Task: estimate the DFT (PBE) result for Cs4HFBr2 [Cmmm].
Answer: density 3.868 g/cm³, mean distance to the nearest neighbour 3.173 Å, lattice constant a 11.78 Å, lattice constant b 12.43 Å, lattice constant c 4.174 Å and mean distance from the Br site to its 14 nearest neighbours 3.979 Å

Q: What does DFT (PBEsol) give for Mg2Cd2TeSe3 [R3m]?
A: The density is 4.608 g/cm³, the mean distance to the nearest neighbour is 2.611 Å, the lattice constant a is 4.338 Å, the lattice constant c is 42.33 Å and the mean distance from the Cd site to its 4 nearest neighbours is 2.666 Å.

Task: estimate the PBE+D3(BJ) result for CuSiN2 [P-6m2].
Answer: density 4.613 g/cm³, mean distance to the nearest neighbour 1.787 Å, lattice constant a 3.095 Å, lattice constant c 5.192 Å and mean distance from the Cu site to its 3 nearest neighbours 1.787 Å

Q: What does DFT (PBEsol) give for LiGaS2 [Pca21]?
A: The density is 2.861 g/cm³, the mean distance to the nearest neighbour is 2.271 Å, the lattice constant a is 6.552 Å, the lattice constant b is 8.119 Å and the lattice constant c is 6.144 Å.
As measured, LiGaS2 (Pna21) has a density of 2.94 g/cm³ (calculated X-ray density).

Q: What does DFT (PBE) give for MoWO5 [Amm2]?
A: The density is 6.338 g/cm³, the mean distance to the nearest neighbour is 1.913 Å, the lattice constant a is 3.808 Å, the lattice constant b is 3.886 Å, the lattice constant c is 12.74 Å and the mean distance from the Mo site to its 6 nearest neighbours is 1.990 Å.

Q: What does DFT (PBEsol) give for BiPO4 [Cmmm]?
A: The density is 7.281 g/cm³, the mean distance to the nearest neighbour is 1.813 Å, the lattice constant a is 6.878 Å, the lattice constant b is 7.000 Å, the lattice constant c is 2.879 Å and the mean distance from the P site to its 6 nearest neighbours is 1.769 Å.
In the lab, BiPO4 (P21/m) shows a density of 6.323 g/cm³.

Q: What does DFT (PBE) give for beta1-Cu3Al?
A: The density is 7.141 g/cm³, the mean distance to the nearest neighbour is 2.542 Å, the lattice constant a is 5.871 Å and the mean distance from the Cu site to its 8 nearest neighbours is 2.542 Å.
As measured, Cu3Al (Fm-3m) has a = 5.84 Å (DO_3).

Task: estimate the DFT (PBEsol) result for ordered TlCl0.5Br0.5 [Imma].
Answer: density 6.534 g/cm³, mean distance to the nearest neighbour 3.191 Å, lattice constant a 9.103 Å, lattice constant b 12.87 Å and lattice constant c 9.098 Å

Q: What does DFT-LDA give for Cu [Fm-3m]?
A: The density is 9.700 g/cm³, the mean distance to the nearest neighbour is 2.487 Å, the lattice constant a is 3.517 Å and the mean distance from the Cu site to its 12 nearest neighbours is 2.487 Å.
In experiments on it, the density is 8900 kg/m³ (300 K) and a = 3.61 Å (cubic).

Q: What does DFT (PBE) give for HfZrCo6B [P4mm]?
A: The density is 9.678 g/cm³, the mean distance to the nearest neighbour is 2.231 Å, the lattice constant a is 3.848 Å, the lattice constant c is 7.346 Å and the mean distance from the Co site to its first shell of neighbours is 2.498 Å.

Task: estimate the DFT (PBEsol) result for PdSn4 [Ccce].
Answer: density 8.191 g/cm³, mean distance to the nearest neighbour 2.778 Å, lattice constant a 6.445 Å, lattice constant b 11.43 Å, lattice constant c 6.399 Å and mean distance from the Pd site to its 8 nearest neighbours 2.787 Å
Measurements on it find a = 6.441 Å (298 K, Bond X-ray diffractometry, on the paper's own axes).

Q: What does DFT (PBEsol) give for V2CrAu [P4/mmm]?
A: The density is 10.78 g/cm³, the mean distance to the nearest neighbour is 2.537 Å, the lattice constant a is 2.963 Å, the lattice constant c is 6.154 Å and the mean distance from the Cr site to its 10 nearest neighbours is 2.568 Å.